Computed values

Formula & Symmetry & Case & Functional & Remark & Result & measured \\
\hline
Li2BaTe2 & I4/mmm & - & SCAN+rVV10 & - & hole mass (harmonic mean over directions) 0.523 m_e & - \\
trigonal ordered HfSe1.5S0.5 & P-3m1 & - & r2SCAN+D3(BJ) & - & volume 25 Å³/atom & - \\
InB4PSb3As & P1 & - & HSE06 & doubtful: it includes the strain energy of another functional's geometry & energy of mixing from InB4PSb4 and InB4PAs4 in the I-4 structure 18.38 meV/atom & - \\
TiTa3Si2 & Fmm2 & - & HSE06 & - & calculated band gap 0.0 eV & - \\
AuInSb & R-3m & - & MACE-MPA-0 (machine-learned potential) & - & shear modulus (Hill average) 7.40 GPa; Young's modulus (Hill average) 21.35 GPa; elastic constant C11 69.25 GPa; elastic constant C12 57.43 GPa; elastic constant C13 59.19 GPa; elastic constant C33 74.24 GPa & - \\
monoclinic CaGeAs2O8 & C2/m & - & r2SCAN+D3(BJ) & - & energy of formation -1.9 eV/atom & - \\
tetragonal SrLa2S2H4 & I4/mmm & - & HSE06 & - & density 4.582 g/cm³; mean distance to the nearest neighbour 2.598 Å; lattice constant a 4.050 Å; lattice constant c 19.16 Å; mean distance from the La site to its 4 nearest neighbours 2.540 Å & - \\
hexagonal Nb3VAu3 & P-6m2 & - & PET-OMat-S (machine-learned potential) & not the ground state & volume 18 Å³/atom & - \\
tetragonal Sc8Zr2ZnHg & I4/mmm & +2% axial strain in the [110] direction & HSE06 & - & density of states within about 0.4 eV of the Fermi level 0.946 states/eV per atom; energy relative to the unstrained cell 2.281 meV/atom; uniaxial stress, positive in tension 1.645 GPa & - \\
tetragonal RuIrAu2 & I-4m2 & - & HSE06 & - & lowest optical phonon at the zone centre (negative if imaginary) 122.9 cm⁻¹ & - \\
scheelite-type zirconium germanate & - & (100) in-plane biaxial strain of +1.6% & PBEsol & without LO-TO splitting & top optical phonon 753 cm-1 & unstrained ZrGeO4 (I41/a): highest zone-centre phonon = 802 cm⁻¹ (powder, Raman spectroscopy) \\
monoclinic ordered TaGe0.5Si1.5 & C2 & - & MACE-MPA-0 (machine-learned potential) & - & volume 15 Å³/atom & - \\